DFT results

cubic C4 Si1 Ti3 (P-43m), constrained to the Sn₃SiC₄ lattice by PBE → computed direct band gap 0.498 eV
cadmium(II) fluoride (CdF₂), 2D form, in-plane ε_xx = ε_yy = +2% by LDA → E_vac − E_VBM 8.7 eV
monoclinic ordered In₀.₇₅Al₀.₂₅N (Cm), (001) in-plane biaxial strain of -1.5% by r²SCAN → a 12.42 Å, unit-cell edge length b 3.372 Å, c-axis length 5.993 Å, density ρ 6.353 g/cm³, average nearest-neighbor distance 2.011 Å, shortest N–X distance (X in the first shell) 1.899 Å
Tl2Ba2CuO6 (I4/mmm), -1.5% uniaxial strain along [001] by PBEsol → atomic volume 16 Å³/atom; vs experimental value: unstrained Tl2Ba2CuO6 (Cmce): volume = 15.87 Å³/atom (diffraction)
Zr3TiO8 (Amm2), at 12 GPa by r²SCAN → longest center-to-vertex distance in the O coordination polyhedron 2.069 Å, volumetric strain -5.665 %
rhombohedral C1 Hf2 Si1 (R-3m), constrained to the Ta₂CSi lattice by PBE → average nearest-neighbor distance 2.346 Å, mean distance d_avg of the 3 nearest atoms from the Hf site 2.220 Å
B2 CoFe, -3.6% biaxial strain parallel to (001), zero out-of-plane strain by PBE → magnetization M 2.2 μB per atom; vs experimental value: unstrained CoFe (Pm-3m): saturation moment per atom = 2.4 μB (nearly complete atomic order)
rhombohedral Pb3 S1 Se3 Zn1 (R3m) by PBE → total (electronic + ionic) dielectric constant 14
monoclinic ordered Sn₀.₅Ge₀.₄Si₀.₁ (Cm), ε_[010] = +3%, uniaxial by r²SCAN → computed E_gap 0.0 eV
monoclinic Re1 Te4 W1 (P2₁/m) by rev-vdW-DF2 → density ρ 9.470 g/cm³, average nearest-neighbor distance 2.721 Å, a 6.285 Å, unit-cell edge length b 3.475 Å, c-axis length 14.18 Å, lattice angle β of the conventional cell 94.46 °
LiGaAsCl (I212121), at 3 GPa by HSE06@PBE (remark: doubtful: the step to a band edge, which was taken from another method's bands, may not hold here) → computed direct band gap 1.770 eV
orthorhombic Al1 Co1 Cu2 (Immm), (001) in-plane biaxial strain of +0.75% by EAM (force field) → atomic volume 13 Å³/atom
ZrSe2 (Fm-3m) by PBEsol → density ρ 6.018 g/cm³, average nearest-neighbor distance 2.816 Å, a 6.503 Å, minimum Zr–neighbor distance d_min 2.816 Å; vs experimental value: ZrSe2 (hexagonal, P-3m1): density = 5.48 g/cm³
τ-manganese aluminum, constrained to the MnGa lattice by PBE → magnetization M 1.2 μB per atom
LaYTa2O8 (P2) by SevenNet-l3i5+D3(BJ) (machine-learned potential) → lowest Γ-point phonon frequency excluding acoustic modes (imaginary reported as negative) 105.7 cm-1
hexagonal-diamond germanium, pressurized to 1.5 GPa by PBEsol → a 3.969 Å, c-axis length 6.533 Å, density ρ 5.412 g/cm³, average nearest-neighbor distance 2.434 Å, shortest Ge–X distance (X in the first shell) 2.434 Å, longest center-to-vertex distance in the Ge coordination polyhedron 2.446 Å; vs experimental value: Ge (P63/mmc): a = 3.986, c = 6.577 Å (nanostructure, synchrotron X-ray diffraction); Ge (fcc, Fd-3m) at ambient pressure: density = 5.32 g/cm³ (293 K)
hexagonal diamond silicon (P6₃/mmc) by Tersoff (force field) → C44 45.39 GPa
orthorhombic Al2 La1 Lu1 O6 (Pmma), Pmma-type order, 67% pairs of dissimilar atoms by HSE06@PBE → computed E_gap 6.1 eV
rhombohedral Ag1 Br1 Cl1 Na1 (R3m), (0001) in-plane biaxial strain of -1.5% by RPBE → energy difference ΔE with respect to the unstrained lattice 1.137 meV/atom, mean in-plane stress (negative in compression) -0.468 GPa
orthorhombic F4 Fe1 Ni1 (Cmmm) by optB88-vdW → highest spin magnetic moment among all atomic sites 3.689 μ_B
tetragonal Nb1 O6 Sn1 Sr2 (P4/mmm) by WC → D(E) averaged from about 0.2 eV below to about 0.2 eV above E_F 0.287 states/eV per atom
tetragonal As2 Mg2 Zn1 (I4/mmm) by r2SCAN+D3(BJ) → computed E_gap 0.0 eV
PtGe (P63/mmc) by PBE → D(E) averaged from about 0.2 eV below to about 0.2 eV above E_F 0.469 states/eV per atom, Fermi velocity averaged over the Fermi surface 7.310 10⁵ m/s
rhombohedral Cl3 Ge1 I3 In1 Tl1 (R3m), (0001) in-plane biaxial strain of -3% by rev-vdW-DF2 → atomic volume 31 Å³/atom